Calculated properties

InNaO2 in R-3m, #166, Ca_In defect; r2SCAN, against HSE06's band edges; acceptor level above the VBM 1.09 eV; deepest defect energy level (above the VBM or below the CBM, whichever is closer) 1.09 eV
Mg3PN in Pnma, #62, face: (1 2 1); a search for surface states (r2SCAN); calculated part of the energy gap Eg taken up by surface states 0.44 eV; calculated in-gap extent of occupied surface states above the bulk VBM 0.00 eV; calculated extent of unoccupied surface states into the band gap 0.44 eV
Al19O24 in R-3; r2SCAN+rVV10; E_form -3.0 eV per atom
Lu8Nb8O31 in P1; r²SCAN; K0 159 GPa
Ga3NaSi in I4mm, #107, no spin; r²SCAN; volumetric mass density 4.44 g/cc; cohesion energy 2.96 eV per atom; density of states at the Fermi energy 0.166 per eV per atom
Pb15MoS16 in I4/mmm; r2SCAN+rVV10 (remark: the magnetic order is undecided); total magnetic moment per atom 0.1 μB/atom
Sc7O6N2 in P-1, #2; r²SCAN; shear modulus 123 GPa; E-modulus 299 GPa
GeTe in R-3m, #166; r2SCAN+rVV10; atomic volume 29 Å^3/atom [expt.: GeTe (Fm-3m): volume = 27.27 Å³/atom (diffraction)]
Co3Si in Fm-3m; r²SCAN; max. atomic moment 1.81 μB; saturation magnetization 1.18 T; unsigned degree of spin polarisation at EF 53 %; energy of the lowest non-ferromagnetic order relative to the ferromagnetic state 133 meV per magnetic atom
B2S3 in P-6c2; vdW-DF3-opt2; energy barrier for interlayer sliding 0.22 meV/Å²; interlayer slip barrier (harder-to-shear interface if there are two) 0.22 meV/Å²
Ac3GeS2 in I4/mmm, #139; r²SCAN; K0 64 GPa
Sc3Gd5O12 in R-3, #148, site: Gd1; an estimate of Ce³⁺'s light (PBEsol ΔSCF and a learned potential's force constants); estimated Stokes shift of the Ce³⁺ emission 0.38 eV; est. emission FWHM per band (Ce³⁺ doublet, 300 K) 267 meV
Mg17Ba2 in R-3m, #166; r²SCAN; K0 32 GPa
Pt2Ir2Cs2GeSiAs2 in C2, #5; PBEsol; atomic volume 23 Å^3/atom
CoFe3Sc2(211) surface in P4332, #212; r²SCAN; E_surf 2.2 J/m^2
Au2WV2C2(0001) surface in P63/mmc, #194; r²SCAN; E_surf 0.9 J/m^2
CuLa2CsTeSe3 in Cmcm, #63; r2SCAN+rVV10; volumetric mass density 5.52 g/cc; E_hull (compound itself excluded from the hull) 8 meV/atom; cohesion energy 4.75 eV per atom
TiP2 in C2/m; r²SCAN; total magnetic moment per atom 0.0 μB/atom
PuCaO4 in R-3m, #166; PBEsol (remark: the magnetic order is undecided); total magnetic moment per atom 0.3 μB/atom
CsBa2Ir2Si7 in Cmcm; PBEsol; E_form -0.5 eV per atom
LiGaSiTeSe3 in P1; r2SCAN+rVV10; K0 31 GPa
BaIn2Te2 in Pmm2; r2SCAN+rVV10; volumetric mass density 5.26 g/cc; cohesion energy 3.42 eV per atom; density of states at the Fermi energy 0.031 per eV per atom
Ga11ZnCd11Ag12GdTe36 in Cm, #8; r2SCAN+rVV10; K0 45 GPa
BiKO2 in C2/c, #15; HSE06; E_form -1.3 eV per atom
Ag5Cu3Pt8(01-12) surface in R-3m, #166; r2SCAN+rVV10; E_surf 1.8 J/m^2
CuBTe2 in I-42d, #122; HSE06+D3; total magnetic moment per atom 0.0 μB/atom
In4S3Cl3 in P-31m, #162, V_S defect; the study of a defect in HSE06 (with r2SCAN+rVV10's lattice and size correction); HSE06 donor ionization energy 1.90 eV; defect acceptor charge transition level (CTL) relative to EV from the HSE06 hybrid functional 2.28 eV; HSE06-calculated depth of the deepest sulfur vacancy defect level, measured from the nearer of the VBM and CBM 0.58 eV
BeHgF4 in Cmcm, #63; HSE06; calculated smallest valence-to-conduction band separation at the same k-point 4.82 eV; calculated SOC-corrected band gap 4.27 eV
GaFe2W2Sb in I-42d, #122; HSE06; calculated E_gap 0.6 eV
zinc-blende ZnS in F-43m; r²SCAN; shear modulus 36 GPa; E-modulus 93 GPa [expt.: shear modulus = 33 GPa (cubic, polycrystal, 293 K), Young's modulus = 75 GPa (zincblende)]
Hf2S in P63/mmc, (10-11) surface; r2SCAN+rVV10; E_surf 1.8 J/m^2
W7Rh2Al in P4/mmm; r²SCAN; E_form -0.1 eV per atom